Calculated properties

Compound; Space group; Functional; Formation energy [eV/atom]; observed
WMnBr5; C2221; r2SCAN+U+rVV10; -0.79; -
Eu2PbI6; P42/m; r²SCAN; -1.49; -
hieratite (K2SiF6); -; PBE0; -3.30; formation enthalpy = -2956 kJ/mol (298.15 K, National Bureau of Standards evaluated thermochemical data)
Ta2S3; P-31m; r2SCAN+rVV10; -1.21; -
VNbGeC; P-3m1; r²SCAN; -0.53; -
AgSbSBr2; Cmcm; optB86b-vdW; -0.40; -
VMgO4H2; P21/c; r2SCAN+D3; -2.13; -
CaY2ThTe6; Fdd2; r2SCAN+rVV10; -1.61; -
UAgF6; P42/m; r2SCAN+U; -3.13; -
ReH3CO3; Pmn21; r2SCAN+rVV10; -0.81; -
Rb2CuInCl6; R-3m; r2SCAN+rVV10; -1.67; -
Mn2Ca3O5; C2/m; r2SCAN+U; -2.74; -
Ni2LiNaF6; Pc; r²SCAN; -2.57; -
IrTiNiO6; P312; r2SCAN+U; -1.66; -
CdNi4Y; F-43m; r²SCAN; -0.31; -
Co3Fe3O12B2; P21/m; r²SCAN; -1.70; -
Mg5CaP4; P-3m1; HSE; -0.91; -
TlLiF4; I41/a; r²SCAN; -2.43; -
Cr9NiK2S16; P-1; r²SCAN; -1.08; -
FeBaTeO6; P312; r2SCAN+U; -1.82; -
NiAgF3; Pnma; r2SCAN+U; -1.87; -
CsBF4; I-42m; r2SCAN+rVV10; -3.25; CsBF4 (Pnma): formation enthalpy = -1887.8 kJ/mol (298 K)
IrCl2F4; P-1; r²SCAN; -1.23; -
Na2HgPb; P63/mmc; r²SCAN; -0.25; -